Simulation summary

Task: estimate the PBEsol result for YVB4 (Pmmm).
Answer: mean density of states in a window of roughly ±0.2 eV centred on EF 0.242 states/eV per atom

Q: What does PBEsol give for a sheet of TiMoSe2Te2?
A: The E_form is -0.57 eV per atom.

Task: estimate the PBE+D3(BJ) result for In4TeSeS2 (R3m).
Answer: average volume per atom 28.9 Å3/atom

Task: estimate the PBEsol result for Ru2PtNi (P4/mmm).
Answer: calculated density 14.44 g/cc, average distance from each atom to its closest neighbor 2.621 Å, length of lattice vector a 3.706 Å, c 3.818 Å and average Ru-site bond length (12 nearest neighbors) 2.647 Å

Experiment gives MnSe (P63mc) a volume of 24.70 Å³/atom (diffraction).
Q: What does PET-OMat-S+D3(BJ) (machine-learned potential) give for manganese selenide (Pmc21) (remark: doubtful)?
A: The average volume per atom is 24.9 Å3/atom.

Task: estimate the rev-vdW-DF2 result for GaB5N3As3 (P-6m2).
Answer: calculated band gap Eg 0.26 eV

When C (Fd-3m) is measured, the smallest direct gap is 7.3 eV (ultraviolet reflectance with Kramers-Kronig analysis).
Task: estimate the PBE result for BC8 carbon.
Answer: calculated direct gap Eg,dir 2.621 eV

Q: What does PBEsol give for sodium hexafluoroindate (Fm-3m) (at 20 GPa) (remark: without LO-TO splitting)?
A: The highest-frequency Γ mode without LO–TO splitting is 742 cm⁻¹.

Q: What does SCAN give for HfZr2NbO8 (Cm)?
A: The calculated band gap Eg is 0.00 eV.

Experimentally, unstrained LaPd3 (Pm-3m) has a band gap of 0 eV (a metal, no gap).
Q: What does PBE give for AuCu3-type LaPd3 (-3% biaxial strain in the (001) plane, other dimensions held)?
A: The calculated band gap Eg is 0.00 eV.

Task: estimate the TPSS result for HfVTi2O8 (Cmmm) (remark: doubtful).
Answer: mean density of states in a window of roughly ±0.4 eV centred on EF 0.295 states/eV per atom

Q: What does rVV10 give for Pb2SnTiS6 (Pm)?
A: The E_form is -0.73 eV per atom.

Task: estimate the PBEsol result for Li3Ag (I4/mmm).
Answer: E_form -0.13 eV per atom

Task: estimate the optB88-vdW result for FeIr3 (Pm-3m) (remark: not the ground state).
Answer: elastic stiffness coefficient c44 187.1 GPa, largest on-site spin moment 2.713 μ_B, ν_VRH 0.260, polycrystalline longitudinal sound velocity 5.059 km/s, polycrystalline shear wave velocity 2.881 km/s and θD from elastic constants 394.8 K

Q: What does PBEsol give for Ga3AlAs4 (P3m1) (+0.75% uniaxial strain along [0001])?
A: The strain-induced change in total energy is 0.549 meV/atom and the uniaxial tensile stress (negative in compression) is 1.030 GPa.

In the lab, GeO2 (P3221) shows a volume of 13.53 Å³/atom (diffraction).
Q: What does PBEsol give for hexagonal germanium dioxide?
A: The average volume per atom is 13.6 Å3/atom.